Calculated properties

DFT-r2SCAN gives B2 AuZn (#221) (remark: without LO-TO splitting) a highest phonon wavenumber at q = 0 (without LO–TO splitting) of 137 cm⁻¹. SevenNet-0 (machine-learned potential) gives Cu6SnGe (Pmm2) (+3% uniaxial strain along [001], other dimensions held) a total energy per atom referenced to zero strain of 4.575 meV atom⁻¹ and a uniaxial stress σ (positive in tension) of 3.425 GPa. SCAN gives ruthenium cobalt silicide (RuCoSi4) (#123) (at 16 GPa) a density of states within about 0.2 eV of the Fermi energy of 0.334 states/eV per atom. DFT-PBEsol predicts that GaB2N2P (#44) has a mass per unit volume of 2.921 g/cm3, a mean nearest-neighbor separation of 1.602 Å, a lattice parameter a of 2.517 Å, a cell length b of 4.704 Å, a c-axis lattice parameter of 14.44 Å and a mean radius of the first coordination shell around the gallium site of 1.917 Å. PBE+U gives LiNiI3O9 (#2) a total magnetic moment per atom of 0.0 μB/atom. DFT-PBEsol predicts that ordered Ge0.125Si0.875 (#146) (-4.5% (0001) biaxial strain) has a strain component in the direction normal to (0001) of 2.897 %. DFT-r2SCAN predicts that ordered Sn0.3125Ge0.6875 (#156) (at 2 GPa) has a volumetric change of -3.116 %. DFT-PBE gives ordered PdGe0.25Si0.75 (#6) (constrained to the Ni4GeSi3 lattice) a density of states within about 0.2 eV of the Fermi energy of 0.183 states/eV per atom. PET-MAD-S 1.6 (machine-learned potential) predicts that RbCuTiN2 (P-4m2) (+1.5% uniaxial strain along [100]) has an average volume per atom of 17 Å³/atom. DFT (LDA) gives HfVSe4 (Cmmm) (+3% uniaxial strain along [100]) a density of states within about 0.2 eV of the Fermi energy of 0.648 states/eV per atom, a spin polarization P close to the Fermi level of 64.83 % and a maximum site-projected spin moment of 0.896 μB. rev-vdW-DF2 gives ordered GeS0.25Se0.75 (#6) (at 2 GPa) a calculated E_gap of 0.5 eV. In the lab, GeS0.25Se0.75 (alloy, Pnma) shows a band gap of 1.27 eV (nanostructure, diffuse reflectance). MACE-MPA-0 (machine-learned potential) gives ordered ScIn0.5Ga0.5O3 (#146) (+1% (11-20) biaxial strain) an average volume per atom of 12 Å³/atom. PBE+D3(BJ) gives LiHg (P-6m2) a calculated E_gap of 0.0 eV. DFT-PBEsol predicts that cubic strontium fluoride (#225) (-0.8% (110) biaxial strain) has an average electron effective mass of 0.51 m_0. DFT-PBE gives HgZnS2 (P63mc) an elastic stiffness constant C13 of 39.24 GPa, an elastic stiffness constant C33 of 111.1 GPa, an elastic stiffness constant C44 of 19.97 GPa, a polycrystalline Poisson's ratio ν (Hill average) of 0.332, a polycrystalline longitudinal sound velocity of 3.846 km s⁻¹ and a transverse acoustic velocity vT in polycrystalline form of 1.928 km s⁻¹. DFT-PBE predicts that manganese silver nitride (Mn3AgN) (#115) has an average volume per atom of 12 Å³/atom. When Mn3AgN (Pm-3m) is measured, the volume is 12.99 Å³/atom (diffraction).